DFT results

Q: What does DFT (r2SCAN) give for hexagonal Pt3Zr?
A: The bulk modulus B is 241 GPa.

Task: estimate the DFT (r2SCAN) result for a (01-11)-oriented surface of Ga2CrV3N2 in P3m1.
Answer: surface formation energy 1.74 J m-2

Task: estimate the DFT (r2SCAN) result for Zr5CaC3 in P-3.
Answer: mean atomic volume 19.8 Å³/atom

Q: What does r²SCAN+U give for SnIn3Fe3CoO12 in Cmc2_1?
A: The energy lowering from the most stable collinear to a spiral spin structure is 10.5 meV per magnetic atom, the spin-spiral period is 10 Å and the twist rate of the spin spiral is 375 ° per nm.

Task: estimate the DFT (r2SCAN) result for Ga2TaGe2 in Pnma.
Answer: density 8.56 g/cm3, signed distance to the hull of all other phases (positive above) 73 meV per atom, cohesive energy 4.36 eV/atom and electronic density of states at the Fermi level N(E_F) 0.15 per eV per atom

Task: estimate the DFT (r2SCAN) result for a (331)-oriented surface of Be2PdSc in Fm-3m.
Answer: surface formation energy 1.86 J m-2

Q: What does r²SCAN+U give for CuMgNi2O4 in I4/mcm?
A: The total magnetic moment per atom is 0.00 μB/atom.

Task: estimate the DFT (r2SCAN) result for MnSc2S4 in Fd-3m.
Answer: bulk modulus B 76 GPa

Task: estimate the DFT (PBEsol) result for Mg3Au2Al5 in C2/c.
Answer: density 5.42 g/cm3 and electronic density of states at the Fermi level N(E_F) 0.06 per eV per atom

Q: What does r²SCAN+rVV10 give for Ga2Se2S in Cc?
A: The total magnetic moment per atom is 0.00 μB/atom.

Q: What does DFT (r2SCAN) give for Ga3Fe5 in I4/mmm?
A: The mean atomic volume is 12.7 Å³/atom.

Task: estimate the DFT (r2SCAN) result for IrMnCsH6 in P3m1 (remark: the magnetic order is undecided).
Answer: total magnetic moment per atom 0.56 μB/atom

Task: estimate the DFT (r2SCAN) result for Hf2GaLaO6 in Pmc2_1.
Answer: density 8.06 g/cm3, signed distance to the hull of all other phases (positive above) 143 meV per atom and cohesive energy 6.94 eV/atom

Task: estimate the r²SCAN+rVV10 result for TaHfCuTe5 in P2_1/m.
Answer: enthalpy of formation -0.47 eV/atom

Task: estimate the r²SCAN+rVV10 result for CuCo3TaAs4 in P2_1/m (remark: the magnetic order is undecided).
Answer: maximum local magnetic moment 0.54 Bohr magnetons, magnetic polarization J 0.00 T, modulus of the electron spin polarization P(E_F) 0.00 % and energy of the lowest non-ferromagnetic order relative to the ferromagnetic state -3 meV per magnetic atom

Task: estimate the r²SCAN+U result for BaFe2O4 in R-3m.
Answer: maximum local magnetic moment 3.97 Bohr magnetons, magnetic polarization J 0.27 T and energy of the lowest non-ferromagnetic order relative to the ferromagnetic state -251 meV per magnetic atom
As measured, BaFe2O4 (gamma, stuffed tridymite, orthorhombic Cmc2_1, Cmc21) has an ordered moment of 3.74 μB (for Fe, 300 K, neutron powder diffraction).

Task: estimate the PBEsol+DMFT at 600 K with a fixed double counting, paramagnetic result for CuPd3Ni4 in P4mm.
Answer: PM-state E_gap (DMFT) 0.0 eV, DMFT mass enhancement 1/Z 2.14, Sommerfeld constant per formula unit calculated within DMFT 126.0 mJ/(mol K²), largest instantaneous local magnetic moment along one axis from DMFT 1.06 Bohr magnetons and largest long-lived local moment along one axis in paramagnetic DMFT 0.45 Bohr magnetons

Q: What does DFT (r2SCAN) give for InPt6Hf in Fm-3m?
A: The density is 18.90 g/cm3, the signed distance to the hull of all other phases (positive above) is 40 meV per atom, the cohesive energy is 6.14 eV/atom and the electronic density of states at the Fermi level N(E_F) is 0.44 per eV per atom.

Task: estimate the DFT (PBEsol) result for ordered Mg0.25Zn0.75S in C2.
Answer: total magnetic moment per atom 0.00 μB/atom

Task: estimate the r²SCAN+rVV10 result for Ni3VP3 in P2_1/m.
Answer: enthalpy of formation -0.53 eV/atom

Task: estimate the r²SCAN+rVV10 result for the (210) surface of LiIn4GeBi3 in P-43m.
Answer: surface formation energy 0.60 J m-2

Q: What does DFT (PBEsol) give for ScTi14FeC15H in I-4m2?
A: The shear modulus of elasticity is 170 GPa and the Young's modulus of elasticity is 415 GPa.

Task: estimate the DFT (r2SCAN) result for Ga2InAuO6 in P2/m.
Answer: density 8.08 g/cm3, signed distance to the hull of all other phases (positive above) 84 meV per atom and cohesive energy 4.32 eV/atom

Task: estimate the DFT (r2SCAN) result for CuSrAsF7 in Pc.
Answer: mean atomic volume 13.9 Å³/atom

Task: estimate the r²SCAN+rVV10 result for ZrMn3S5 in C2/m.
Answer: enthalpy of formation -1.30 eV/atom

Task: estimate the PBEsol+DMFT at 600 K with a fixed double counting result for PdCoS2 in Pmmm (double counting: fixed, bands: pbesol, kelvin: 600).
Answer: share of the density of states projected onto magnetic ions at the poorer gap edge in dynamical mean-field theory (0 if there is no gap or a wide band sets it) 0.00 %

Task: estimate the DFT (r2SCAN) result for Mn3BaS4 in P2_1/m.
Answer: maximum local magnetic moment 4.30 Bohr magnetons, magnetic polarization J 0.00 T and energy of the lowest non-ferromagnetic order relative to the ferromagnetic state -120 meV per magnetic atom

Q: What does r²SCAN+U give for Sc2FeMnO6 in Ibca?
A: The total magnetic moment per atom is 0.00 μB/atom.

Q: What does r²SCAN+rVV10 give for ZnCoPF in P2_1/c (remark: the magnetic order is undecided)?
A: The maximum local magnetic moment is 0.28 Bohr magnetons, the magnetic polarization J is 0.04 T, the modulus of the electron spin polarization P(E_F) is 34 % and the energy of the lowest non-ferromagnetic order relative to the ferromagnetic state is 0.0 meV per magnetic atom.

Task: estimate the DFT (r2SCAN) result for Ga4CdSrO8 in Imm2.
Answer: shear modulus of elasticity 39 GPa and Young's modulus of elasticity 104 GPa

Q: What does DFT (r2SCAN) give for Cr3CAs in Cmcm (nonmagnetic calculation)?
A: The density is 7.30 g/cm3, the cohesive energy is 4.10 eV/atom and the electronic density of states at the Fermi level N(E_F) is 1.061 per eV per atom.

Task: estimate the hybrid DFT (HSE06) result for Os2BaO6 in P-31m.
Answer: total magnetic moment per atom 0.00 μB/atom